DFT results

Formula & Space group & System & Functional & Remark & Result & experimental value \\
\hline
(11$\bar{2}$0)-oriented SrMgGa$_{4}$ surface & P$\bar{6}$m2 & 4.4 Å thick & vdW-DF3-opt2 & doubtful & density of states within about 0.2 eV of the Fermi energy 0.720 states/eV per atom & - \\
LaCoIn$_{5}$ & P4/mmm & - & HSEsol & - & density of states within about 0.4 eV of the Fermi energy 0.347 states/eV per atom & - \\
Sc$_{2}$SiGeO$_{7}$ & Imma & - & WC & - & formation enthalpy -2.91 eV/atom & - \\
CoAlCl$_{6}$ & - & substitutional Zn on the Co site (Zn$_{Co}$) in a sheet, 1-in-4 replacement & r²SCAN+rVV10 & doubtful: the cells may be in different spin or electronic states, so their differences needn't come from the stated change & net μ$_{spin}$ per cell 11 μ_B; largest atomic spin magnetic moment 2.791 μ_B & - \\
MgSc$_{5}$Pt$_{4}$ & P4/mmm & - & r²SCAN & - & calculated E$_{g}$ 0.00 eV & - \\
TaFeRhZn & F$\bar{4}$3m & substitutional W on the Ta site (W$_{Ta}$), 1-in-8 replacement & r²SCAN & - & a-axis lattice constant 6.014 angstrom; average distance from the dopant site to its 8 nearest neighbors 2.572 angstrom; relative variation of the volume per atom -0.331 % & - \\
Th3P4-type La$_{3}$Se$_{4}$ & - & substitutional P on the Se site (P$_{Se}$), with 12.5% phosphorus & HSE & - & density of states within about 0.4 eV of the Fermi energy 0.410 states/eV per atom & - \\
AgIn$_{4}$AlTe$_{8}$ & P$\bar{4}$2m & - & GGA-PBEsol & - & G$_{Hill}$ 13.94 GPa; Hill Young's modulus E$_{H}$ 35.72 GPa; elastic modulus C$_{11}$ 40.29 GPa; elastic modulus C$_{12}$ 22.21 GPa & - \\
(100)-oriented U$_{2}$Pt$_{2}$In surface & P4$_{2}$/mnm & 14.8 Å thick & GGA-PBEsol & - & surface energy γ 1.76 J/m2 & - \\
Mo$_{4}$Ni$_{3}$ & Cmmm & substitutional Ti on the Mo site (Ti$_{Mo}$) (15-fold site), 1-in-16 replacement & HSE & - & density of states within about 0.4 eV of the Fermi energy 0.747 states/eV per atom & - \\
CuNi$_{2}$AlTe$_{4}$ & I$\bar{4}$ & - & BEEF-vdW & - & density of states within about 0.4 eV of the Fermi energy 0.814 states/eV per atom; energy of mixing ΔE$_{mix}$ (reference states: Cu$_{3}$AlTe$_{4}$ and Ni$_{3}$AlTe$_{4}$, both in space group I$\bar{4}$2m) 3.001 meV/atom & - \\
Ag2GeS3 & Cm & - & HSE & - & calculated E$_{g}$ 0.84 eV & Ag2GeS3 (Cmc21): optical gap = 2.04 eV (extrapolated as for an indirect gap, at an unstated temperature, by diffuse reflectance, on a polycrystalline sample) \\
CaLaCuGa & - & (110) slab, ~10 Å thick, outermost Ca replaced by Mg & GGA-PBEsol & - & density of states within about 0.2 eV of the Fermi energy 0.646 states/eV per atom & - \\
Sr3Fe2CoO9 & P-3m1 & Ta substituting for Sr (site 1 of 2), 1 in 9 & GGA-PBEsol & - & density of states within about 0.4 eV of the Fermi energy 0.372 states/eV per atom; spin polarization near the Fermi level -48.71 %; net μ$_{spin}$ per cell 24.1 μ_B; largest atomic spin magnetic moment 2.505 μ_B & - \\
L12 MnPt3 & Pm-3m & Ir substituting for Pt, 16.7% Ir & OFR2 & - & density of states within about 0.4 eV of the Fermi energy 0.834 states/eV per atom; spin polarization near the Fermi level 35.07 %; net μ$_{spin}$ per cell 7.984 μ_B; largest atomic spin magnetic moment 3.732 μ_B & - \\
MoRh$_{3}$Zn$_{2}$ & P4/mmm & - & PET-OMAD-S (machine-learned potential) & - & G$_{Hill}$ 89.10 GPa; Hill Young's modulus E$_{H}$ 234.2 GPa; elastic modulus C$_{11}$ 336.7 GPa; elastic modulus C$_{12}$ 127.8 GPa; elastic modulus C$_{13}$ 181.8 GPa; elastic modulus C$_{33}$ 243.4 GPa & - \\
Ti2WCu & P4/mmm & neutral O interstitial, 32-atom cell & HSE & - & density of states within about 0.4 eV of the Fermi energy 0.682 states/eV per atom & - \\
TlCr$_{5}$S$_{8}$ & C2/m & neutral Cr vacancy defect (Vac$_{Cr}$) (site 3 of 3), 28-atom supercell & GGA-PBEsol & not the ground state; doubtful: it relaxed to a cell whose proportions differ from the given one's by over 8% & net μ$_{spin}$ per cell 24 μ_B; largest atomic spin magnetic moment 2.623 μ_B & - \\
TaRhSi & Pnma & substitutional vanadium on the Ta site, 1-in-8 replacement & r²SCAN & doubtful: the average over energy may be far from the value at the Fermi level itself, and can even change the other way & density of states within about 0.4 eV of the Fermi energy 0.347 states/eV per atom & - \\
(100)-oriented Ru$_{2}$Rh$_{3}$Pt$_{4}$ surface & C2/m & 10.9 Å thick & HSEsol & - & density of states within about 0.2 eV of the Fermi energy 0.975 states/eV per atom & - \\
Nb$_{3}$SnS$_{6}$ & P6$_{3}$22 & neutral Nb self-interstitial (Nb$_{i}$), vs. pure elements, 40 atoms/cell & GGA-PBEsol & - & formation energy E$_{f}$ 0.71 eV & - \\
AlB2-type TaB$_{2}$ & - & substitutional Te on the B site (Te$_{B}$), 1-in-16 replacement & r²SCAN & - & a-axis lattice constant 3.176 angstrom; unit-cell edge length c 3.508 angstrom; average distance from the dopant site to its 3 nearest neighbors 2.180 angstrom; relative variation of the volume per atom 12.11 % & - \\
AsTe & Fm$\bar{3}$m & - & r²SCAN+rVV10 & - & density of states within about 0.4 eV of the Fermi energy 0.497 states/eV per atom & - \\
zinc-blende InAs & F-43m & Pt substituting for In, 1 in 16 & BLYP & doubtful: it includes the strain energy of another functional's geometry & energy of substitution 1.19 eV & - \\
Hf9TaNb2O3 & P-3m1 & - & OFR2 & doubtful: it includes the strain energy of another functional's geometry & energy of mixing ΔE$_{mix}$ (reference states: Hf$_{3}$NbO and Hf$_{3}$TaO, both in space group Pm$\bar{3}$m) -0.165 meV/atom & - \\
Ni7Ge2Si & I4/mmm & (100) surface, 3.6 Å film & HISS & doubtful: it includes the strain energy of another functional's geometry & surface energy γ 1.77 J/m2 & - \\
CdCN2 & R-3m & (10-10) surface, 6.1 Å film & HISS & doubtful: it includes the strain energy of another functional's geometry & surface energy γ 0.71 J/m2 & - \\
YAgSSe & R-3m & - & PET-MAD-S 1.6 (machine-learned potential) & - & formation enthalpy -1.48 eV/atom & - \\
(010)-oriented Hf$_{3}$Mo$_{2}$Pd surface & Cmmm & 20.6 Å thick & LDA (VWN) & doubtful: it includes the strain energy of another functional's geometry & surface energy γ 2.79 J/m2 & - \\
NbTi5Si6 & Immm & neutral Si vacancy (site 1 of 3), 24-atom cell & HSE & - & density of states within about 0.4 eV of the Fermi energy 0.485 states/eV per atom & - \\
Pd3AuBi6Sb2 & R-3 & - & HSE & - & density of states within about 0.4 eV of the Fermi energy 0.372 states/eV per atom & - \\
Cr2Ir3B5 & Imm2 & neutral Ir vacancy (4-fold site), 50-atom cell, from the pure elements & GGA-PBEsol & - & formation energy E$_{f}$ 3.51 eV & - \\